Calculations on C6HfTa5 (space group P-3m1) with PBEsol yield an elastic tensor component C33 of 568.0 GPa, an elastic tensor component C44 of 262.2 GPa, a Poisson's ratio (Hill) of 0.225, a polycrystalline P-wave velocity of 6.586 km/s, an isotropic aggregate V_S of 3.926 km/s and a Debye temperature from elastic constants of 579.5 K.
With HSE06, we obtain for HfNi4Si4Ta (space group Cmmm) a minimum optical phonon frequency ω_min at the Γ point (imaginary modes negative) of 103.0 cm^-1.
With HISS, we obtain for CrF6Zn (space group R-3) (+2.4% uniaxial strain along [0001]) a mean atomic volume of 12.8 Å^3/atom.
With PBEsol, we obtain for Ga2InZr (space group P4/mmm) a ρλ product along [001] of 10.77 10⁻¹⁶ Ω m².
Calculations on AgCdGaSSe2 (space group P1) (on the lattice of MgAgGaSe2S) with PBEsol (remark: doubtful: the gap is so narrow that the bands may be crossed or inverted) yield a theoretical band gap E_g of 0.10 eV.
With r2SCAN, we obtain for rhombohedral FeLaO3 (space group R-3c) a mean atomic volume of 12.2 Å^3/atom. Experimentally, FeLaO3 (Pnma) has a volume of 12.11 Å³/atom (diffraction).
Calculations on CGaMo2 (space group C2/m) with r2SCAN yield a formation energy from the elements of -0.06 eV per atom.
With BLYP, we obtain for BaCa2MgSi2O8 (space group P-3) a mean atomic volume of 13.1 Å^3/atom. As measured, it has a volume of 12.38 Å³/atom (diffraction).